Calculated properties

## wolframite-type GaTaO4 [P2/c], Hf substituting for Ga, 25% Hf
PBEsol results
calculated largest energy gap near the Fermi level: 3.289 eV
calculated energy gap between occupied and unoccupied states: 0.000 eV
measured: undoped GaTaO4 (P2/c): band gap 4.61 eV (powder, diffuse reflectance)